Computed values

BaNi$_3$ (space group No. 166), +2% strain along [0001], no Poisson relaxation by HSE06 → computed band gap 0.00 eV
Rb$_2$AuAgSe$_2$ (space group No. 12) by LDA → computed band gap 1.41 eV
AlTaO$_4$ (space group No. 12) by GGA-PBEsol → computed band gap 4.13 eV
Ag2SnSeTe2 (space group Cmc21) by BEEF-vdW (remark: doubtful: the gap is so narrow that the bands may be crossed or inverted) → computed band gap 0.06 eV
RbVTe$_3$ (space group No. 20) by HSE06 → computed band gap 0.00 eV
Au$_5$Al (space group No. 189) by LDA+SOC → computed band gap 0.00 eV
AgAlSeTe (space group No. 9) by r²SCAN → computed band gap 1.67 eV
ZrMoZn$_4$ (space group No. 216), -0.5% (111) biaxial strain by HSE06 → computed band gap 0.00 eV
AuNCO (space group Cmcm) by PBE0 → computed band gap 2.60 eV
MgZn5Te6 (space group P3m1) by r²SCANh → computed band gap 2.38 eV
InAsS$_3$ (space group No. 36) by DD-r²SCANH+SOC → computed band gap 1.59 eV
ScCdNi$_4$ (space group No. 216), -1% uniaxial strain parallel to [001] by r²SCAN → computed band gap 0.00 eV
Mo$_2$VC (space group No. 194), at the lattice parameters of Ti$_2$VC by r²SCAN+D3(BJ) → computed band gap 0.00 eV
Sn$_3$S$_5$Te (space group No. 156) by HSE06 → computed band gap 0.00 eV
α-quartz SiO$_2$, (0001)-plane biaxial strain: +2%, cell clamped out of plane by HSE06 → computed band gap 7.67 eV [experiment: unstrained SiO2 (hexagonal, P3121): band gap = 8.9 eV (direct)]
rock salt SnSe (space group No. 225), -4.5% uniaxial strain parallel to [111] by GGA-PBEsol → computed band gap 0.00 eV [experiment: unstrained SnSe (Pnma): band gap = 0.88 eV (polycrystal, 95% dense, UV-Vis-NIR reflectance)]